First-principles data

DFT (PBE) run on CaCd2As2(11-20) slab (space group No. 164), 4.5 Å thin film finished: electron affinity = 3.65 eV
DFT (LDA) run on Co2Br5Cl (space group No. 38) finished: electron effective mass = 1.20 electron masses
DFT (PBEsol) run on ZrTiSi4 (space group Amm2), neutral Si vacancy (site 4 of 4), 30-atom cell, from the pure elements finished: formation energy = 1.74 eV
PBE+D3(BJ) run on WMoS2Te2 (space group No. 6), two-dimensional crystal, 1-layer finished: formation energy = -0.45 eV per atom
DFT (LDA) run on MgPb2S2Se (space group No. 12), neutral V_Pb defect, 30-atom cell, μ_i = μ_i(pure element) (remark: doubtful: the cell isn't fully relaxed) finished: formation energy = 1.90 eV
DFT (LDA) run on α-SnO (space group P4/nmm), sheet, 4 layers finished: cleavage energy = 0.58 J/m²
DFT (PBE) run on L12 NbZn3 finished: density of states within about 0.2 eV of the Fermi level = 0.358 states/eV per atom, mean Fermi velocity = 5.339 10⁵ m/s
DFT (PBEsol) run on calcium dicarbide-II(010) slab (space group No. 15), 6.1 Å thin film finished: surface energy = 0.96 J/m²
DFT (PBE) run on AlBN2 (space group P3m1), (11-20) surface, 5.7 Å film finished: ionization energy = 5.06 eV
DFT (PBE) run on WMo3N4 (space group No. 164), O_N defect (next to 6 Mo), 6.25% O-doped finished: density of states within about 0.4 eV of the Fermi level = 0.425 states/eV per atom
rVV10 run on rock-salt zirconium(IV) carbide (space group No. 225), N_C defect, substitution level 1/16 finished: density of states within about 0.4 eV of the Fermi level = 0.163 states/eV per atom
PET-OMAD-S (machine-learned potential) run on AgCu (space group R-3m), (11-20) surface, 6.9 Å film finished: surface energy = 1.37 J/m²
LAK run on Bi2Sb4Te9, neutral V_Te defect (site 8 of 9) in a sheet, 30-atom cell, μ_i = μ_i(pure element) (remark: doubtful: it includes the strain energy of another functional's geometry) finished: formation energy = 1.06 eV
PBEsol+U run on MnSb2F12, sheet finished: ionization energy = 9.38 eV
WC run on Al5GaN6 (space group No. 157) finished: formation energy = -1.50 eV per atom
PBE+D3(BJ) run on γ-gallium monoselenide, two-dimensional crystal, 3 monolayers finished: cleavage energy = 0.33 J/m²
rigid-ion Morse (force field) run on β-cristobalite silicon(IV) oxide(110) slab (space group No. 122), 5.3 Å thin film (remark: doubtful) finished: surface energy = 2.00 J/m²; vs lab value: SiO2 (amorphous): mean surface energy = 0.259 J/m² (296 K, heat of solution)
r2SCAN+D3(BJ) run on diindium pentatelluride (In2Te5) (space group No. 36) finished: electron effective mass = 0.27 electron masses
DFT (PBE) run on WGeSi(110) slab (space group No. 107), 9.2 Å thin film finished: work function = 4.34 eV
DFT (r2SCAN) run on HfAlN (space group No. 31) finished: density of states within about 0.4 eV of the Fermi level = 0.231 states/eV per atom
DFT (PBE) run on GeSi2N4 (space group No. 11) finished: calculated band gap = 3.72 eV
DFT (PBE) run on InGaSe2(110) slab (space group No. 123), 8.6 Å thin film finished: mean distance to the nearest neighbour = 2.837 Å, distance between the film's outermost nuclei = 6.025 Å, shortest distance between two atoms = 2.749 Å
DFT (PBE) run on caesium hexafluoronickelate(IV) (Cs2NiF6) (space group No. 225), (110) facet, 6.2 Å thin film finished: ionization energy = 7.11 eV
HSE06@PBE run on gallium monophosphide (GaP), (110) facet, 9.6 Å thin film finished: ionization energy = 5.75 eV; vs lab value: ionisation energy = 6.01 eV ((110) face)
DFT (PBE) run on Al2InGa3N6 (space group C2/m) finished: calculated band gap = 1.14 eV
DFT (PBE) run on orthorhombic zinc silicon nitride, Ga_Si defect, substitution level 1/8 finished: calculated widest gap near the Fermi level = 3.048 eV, calculated gap between filled and empty levels = 0.000 eV
DFT (PBEsol) run on WMoO6 (space group No. 99), N_O defect (next to 1 W), 16.7% N-doped (remark: doubtful) finished: lattice constant c = 3.986 Å, mean distance from the doped site to its nearest neighbour = 1.803 Å
HSE06@PBE run on NbPO5 (space group P4/nmm), neutral O interstitial, 28-atom cell finished: calculated widest gap near the Fermi level = 4.190 eV, calculated gap between filled and empty levels = 4.190 eV
WC run on HfPtSi2 (space group Pmn21) finished: density of states within about 0.2 eV of the Fermi level = 0.301 states/eV per atom
PBE+D3(BJ) run on ZrSnS2Se2 (space group No. 156), In_Sn defect, substitution level 1/4 finished: calculated gap between filled and empty levels = 0.000 eV
PBE+D3(BJ) run on HfZrCl8 (space group No. 3) (remark: doubtful) finished: volume = 27.4 Å³ per atom
DFT (LDA) run on Fe3Ni2(001) slab (space group No. 71), 6.6 Å thin film finished: density of states within about 0.2 eV of the Fermi level = 1.186 states/eV per atom, spin polarisation near the Fermi level = -41.81 %, largest spin moment on one atom = 2.461 μB